PBEsol0 gives In2CrO6 (P-31m) (+3% uniaxial strain along [0001]) a calculated E_g of 2.07 eV.
PBE predicts that alpha-titanium aluminum carbide 312 has an average DOS within approximately ±0.4 eV of the Fermi level of 0.320 states/eV per atom.
PW91 predicts that fcc Ir (Fm-3m) has a V/N of 14.7 A^3/atom. As measured, it has a volume of 14.15 Å³/atom (diffraction).
PBEsol predicts that orthorhombic CsInSeTe (No. 69) has a formation enthalpy of -0.89 eV per atom.
PBEsol gives cubic Na3BiSe4 (No. 217) a D_calc of 4.803 g/cm3, an average nearest-neighbor distance of 2.780 Å, a unit-cell parameter a of 7.432 Å and a ⟨d_NN⟩ (Bi site, 4-fold coordination) of 2.607 Å.
PBE gives orthorhombic VMoSi4 (No. 65) an average DOS within approximately ±0.2 eV of the Fermi level of 0.349 states/eV per atom.
PET-OMAD-S (machine-learned potential) gives Nb3Mo3Al2 (R32) a formation enthalpy of -0.22 eV per atom.
Stillinger-Weber (force field) gives rhombohedral Cd7ZnS4Te4 (No. 160) (+2% uniaxial strain along [0001]) a strain energy of 2.706 meV/atom and a uniaxial stress (+ tensile, − compressive) of 1.539 GPa.
MACE-MPA-0 (machine-learned potential) gives calcite-type ScBO3 (R-3c) a V/N of 10.3 A^3/atom. In experiments on ScBO3 (R-3c), the volume is 9.93 Å³/atom (diffraction).
PET-OMat-S (machine-learned potential) predicts that CdHgO2 (P4/mmm) (-1.5% biaxial strain in the (001) plane) has a strain energy of 2.103 meV/atom and an average in-plane stress (tensile positive) of -1.653 GPa.
PET-OMat-S (machine-learned potential) gives orthorhombic CsCu2I3 (No. 63) (+0.75% biaxial strain in the (010) plane) a V/N of 38.1 A^3/atom. In experiments on unstrained CsCu2I3 (Cmcm), the volume is 34.94 Å³/atom (diffraction).
PBE predicts that LuAlO3 (R3m) (-1% biaxial strain in the (0001) plane) has a lattice strain perpendicular to the (0001) planes of 1.008 %.